Simulation summary

With r²SCAN, we obtain for BaW2O6 (space group Cmcm, No. 63) (temperature: 300) (remark: without scattering by electrons; metallic, and in good metals electrons carry most of the heat; the lattice part leaves out scattering by electrons, so may be too high) a lattice thermal conductivity in its best direction at 300 K by the Boltzmann equation in r2SCAN of 16.37 W/(m K), a mean lattice thermal conductivity with one isotope of each element at 300 K by the Boltzmann equation in r2SCAN of 10.01 W/(m K), a lattice thermal conductivity along a at 300 K by the Boltzmann equation in r2SCAN of 6.32 W/(m K), a lattice thermal conductivity along b at 300 K by the Boltzmann equation in r2SCAN of 7.08 W/(m K) and a lattice thermal conductivity along c at 300 K by the Boltzmann equation in r2SCAN of 16.37 W/(m K).
With r2SCAN+rVV10, we obtain for the (221) surface of La3BiO (space group Pm-3m) a surface energy of 1.0 J/m2.
Calculations on MnFeGe (space group P-3m1, No. 164) with r²SCAN yield a largest atomic moment of 3.74 μB, a magnetisation of 0.50 T, a size of the spin polarisation at Fermi level of 23 % and a lead of parallel spins over the best other order of -26 meV per magnetic atom.
Calculations on Ca2Mn(OH)6 (space group P2_1/c, No. 14) with r2SCAN+U yield a lowest optical vibration at Γ of 72 cm⁻¹.
With r2SCAN+rVV10, we obtain for Cd2SnGeP4 (space group I-4, No. 82) (temperature: 300, grain: 1) a lattice thermal conductivity in its best direction at 300 K by the Boltzmann equation in r2SCAN of 13.79 W/(m K), a mean lattice thermal conductivity with one isotope of each element at 300 K by the Boltzmann equation in r2SCAN of 13.95 W/(m K), a share of the heat-carrying phonons' scattering that is by four-phonon collisions at 300 K by the Boltzmann equation in r2SCAN of 15.9 %, a free path beyond which half of the heat is carried at 300 K by the Boltzmann equation in r2SCAN of 313.6 nm, a lattice thermal conductivity along a at 300 K by the Boltzmann equation in r2SCAN of 13.79 W/(m K) and a lattice thermal conductivity along b at 300 K by the Boltzmann equation in r2SCAN of 13.79 W/(m K).
With r²SCAN, we obtain for Zr3Rh3Al (space group Cmcm, No. 63) a logarithmic mean energy of the phonons that couple in r2SCAN of 13.0 meV, a London penetration depth without defects of 73 nm, a coherence length without defects in r2SCAN of 123 nm, a spread of the superconducting gap over the Fermi surface in r2SCAN of 35 % and a product of λ and the phonons' mean square energy in r2SCAN of 153 meV².
Calculations on Er4GaS2 (space group Cmcm, No. 63) with r²SCAN yield a density of 8.30 g/cm³, an energy above competing phases of 7 meV/atom and a states at Fermi level of 0.54 per eV per atom.
Calculations on PdCd2Ga (space group P6_3/mmc, No. 194) with r²SCAN yield a density of 9.01 g/cm³, an energy above competing phases of 2 meV/atom, a cohesive energy of 2.60 eV/atom and a states at Fermi level of 0.23 per eV per atom.
With phonons alone in r2SCAN, at 300 K, we obtain for PdP3 (space group Im-3) a mean free path of electrons at 300 K in r2SCAN of 3.3 nm.
With r²SCAN, we obtain for Nb5W3 (space group R-3m, No. 166) a bulk modulus of 221 GPa.
With r²SCAN, we obtain for the (001) surface of Ba3In2O5F2 (space group I4/mmm) an ionization energy of 3.5 eV.
With r2SCAN, of the electrons alone, at long wavelengths, we obtain for Na3ErI6 (space group C2) a birefringence of 0.035 and a refractive index of 1.869.
Calculations on SrPd3Bi2 (space group C2/m) with r2SCAN+rVV10 yield a shear modulus of 21 GPa and a Young's modulus of 59 GPa.
With PBEsol with Hubbard-I f levels, we obtain for GdPdBi (space group F-43m, No. 216) a theoretical gap in the Hubbard-I limit, where it is zero or a 4f level sets it of 0.00 eV.
With GGA-PBEsol, we obtain for Rh2As (space group Pnma) an energy of formation of -0.4 eV/atom.
Calculations on gamma-Ca2SiO4 (space group Pnma) with r2SCAN, Reuss's bound at 300 K yield a Reuss bulk modulus at 300 K by r2SCAN of 93.0 GPa. In the lab, Ca2SiO4 (P21/c) shows a bulk modulus of 103 GPa (powder).